Calculated properties

formula	space group	case	experiment	functional	remark	result
thorium osmium telluride (Th3OsTe2)	#12	-	-	r²SCAN+rVV10	-	volume 30.8 Å³ per atom
iron cobalt boride (Fe3CoB4)	#6	-	-	r2SCAN	-	energy of the cheapest swap of two unlike atoms 0.08 eV
thallium strontium scandium oxide (TlSr16Sc15O40)	#8	-	-	r2SCAN	-	magnetic moment 0.00 μB per atom
calcium titanium oxide (Ca2TiO4)	#139	-	-	r2SCAN	-	density 3.69 g/cm³; energy above competing phases 44 meV/atom; cohesive energy 6.22 eV/atom
scandium indium oxide (Sc6In3O2)	#139	-	-	r²SCAN+rVV10	-	formation energy -1.46 eV per atom
BaGe3SiO9	P-6c2	-	-	TASK	-	calculated excess of the least direct gap over the band gap in TASK 0.12 eV
SnV3O8	P2	-	-	HSE06	-	magnetic moment 0.25 μB per atom
Zr-Pd-Pb compound Zr6PdPb2	#189	-	-	r2SCAN	-	surface energy of the lowest termination of the easiest face 1.31 J/m²; work function of the lowest termination of the easiest face 4.16 eV
barium strontium manganese oxide (Ba8Sr23MnO32)	#47	-	-	PBE0	the magnetic order is undecided	magnetic moment 0.08 μB per atom
lanthanum rhodium germanide (La2Rh3Ge)	#166	(11-23) facet	-	r2SCAN	-	surface energy 1.19 J/m²
Nb36Ga17C18As	#187	-	-	PBEsol	-	formation energy -0.61 eV per atom
rubidium lead oxide (Rb2Pb2O3)	#199	-	-	HSE06	-	calculated least direct gap 2.51 eV
iron oxide (Fe5O7)	#8	-	-	r²SCAN+U	-	formation energy -1.54 eV per atom
niobium gallium antimonide (Nb18Ga11Sb)	#5	-	-	r2SCAN	-	magnetic moment 0.00 μB per atom
HfTi3O8	P2/c	(010) surface	-	r2SCAN	-	surface energy 1.16 J/m²
strontium gallium ruthenium oxide (Sr2GaRuO6)	#12	(31-1) facet	-	r2SCAN	-	surface energy 1.34 J/m²
YAsTe	#62	-	-	G0W0 from r²SCAN	-	calculated band gap by G0W0 0.58 eV
Ca-Ac-In compound CaAcIn	#194	(21-30) facet	-	r2SCAN	-	surface energy 0.85 J/m²
Hg7Cd8RuSe8S8	#1	-	-	r²SCAN+rVV10	-	formation energy -0.43 eV per atom
Y3Ni7Ge4	Immm	-	-	r2SCAN	-	formation energy -0.56 eV per atom
LuZn15Ge16P32	#82	-	-	r2SCAN	-	volume 20.2 Å³ per atom
CuAu-I-type platinum manganese	-	-	-	r2SCAN	-	formation energy -0.76 eV per atom
cadmium zinc sulfide (Cd2ZnS3)	#44	-	-	HSE06+D3	-	formation energy -0.81 eV per atom
strontium cadmium arsenide (Sr2CdAs2)	#36	-	volume 28.52 Å³/atom (150 K, diffraction)	r2SCAN	-	volume 29.0 Å³ per atom